formula & symmetry & case & observed & functional & result \\
\hline
TaNbCr$_{3}$Mn & No. 160 & - & - & MACE-MPA-0 (machine-learned potential) & wavenumber of the lowest-lying optical phonon at the Brillouin zone centre (negative if imaginary) 126.0 cm^-1 \\
PbBi$_{2}$TiO$_{6}$ & No. 146 & - & - & GGA-PBEsol & wavenumber of the lowest-lying optical phonon at the Brillouin zone centre (negative if imaginary) 77.31 cm^-1; average electronic part of the relative permittivity 7.645; n$_{avg}$ (long-wavelength limit, mean over directions) 2.765; double refraction (n$_{e}$ − n$_{o}$) -0.224 \\
IrCuAl2 & P4/mmm & at 8 GPa & - & PET-MAD-S 1.6 (machine-learned potential) & wavenumber of the lowest-lying optical phonon at the Brillouin zone centre (negative if imaginary) 133.2 cm^-1 \\
Ac$_{2}$ZnSn & No. 225 & +0.5% equibiaxial strain in (001) & - & MACE-MPA-0 (machine-learned potential) & wavenumber of the lowest-lying optical phonon at the Brillouin zone centre (negative if imaginary) 69.61 cm^-1 \\
CO$_{2}$ & No. 180 & - & CO2 (cubic): refractive index = 1.4 (at 589 nm, solid CO2) & GGA-PBEsol & wavenumber of the lowest-lying optical phonon at the Brillouin zone centre (negative if imaginary) -245.3 cm^-1; average electronic part of the relative permittivity 3.330; n$_{avg}$ (long-wavelength limit, mean over directions) 1.825; double refraction (n$_{e}$ − n$_{o}$) 0.000 \\
Zr$_{3}$W$_{3}$Al$_{2}$C$_{4}$ & No. 164 & - & - & PET-OMat-S (machine-learned potential) & wavenumber of the lowest-lying optical phonon at the Brillouin zone centre (negative if imaginary) 49.92 cm^-1 \\
tetragonal SiS$_{2}$ & No. 122 & - & - & SevenNet-l3i5 (machine-learned potential) & wavenumber of the lowest-lying optical phonon at the Brillouin zone centre (negative if imaginary) 104.1 cm^-1 \\
SbAlSe$_{2}$Te & No. 160 & - & - & PET-OMAD-S+D3(BJ) (machine-learned potential) & wavenumber of the lowest-lying optical phonon at the Brillouin zone centre (negative if imaginary) 54.97 cm^-1 \\
RbBr & Pm-3m & -2% biaxial strain in the (001) plane & unstrained RbBr (Fm-3m): refractive index = 1.553 (powder, at 589 nm, grain immersion in white light); unstrained RbBr (rock-salt, Fm-3m): electronic permittivity = 2.33 (square of optical refractive index) & PBEsol+D3(BJ) & wavenumber of the lowest-lying optical phonon at the Brillouin zone centre (negative if imaginary) 97.68 cm^-1; average electronic part of the relative permittivity 3.174; n$_{avg}$ (long-wavelength limit, mean over directions) 1.782; double refraction (n$_{e}$ − n$_{o}$) 0.003 \\
Pt$_{2}$Si & No. 225 & - & - & SevenNet-l3i5 (machine-learned potential) & wavenumber of the lowest-lying optical phonon at the Brillouin zone centre (negative if imaginary) 127.4 cm^-1 \\
HgClI & P-4m2 & - & - & PET-OMat-S+D3(BJ) (machine-learned potential) & wavenumber of the lowest-lying optical phonon at the Brillouin zone centre (negative if imaginary) 11.43 cm^-1 \\
MoSSe & - & 2D sheet, uniaxial ε = +2.4% along the shortest lattice translation & - & Stillinger-Weber (force field) & wavenumber of the lowest-lying optical phonon at the Brillouin zone centre (negative if imaginary) 200.6 cm^-1 \\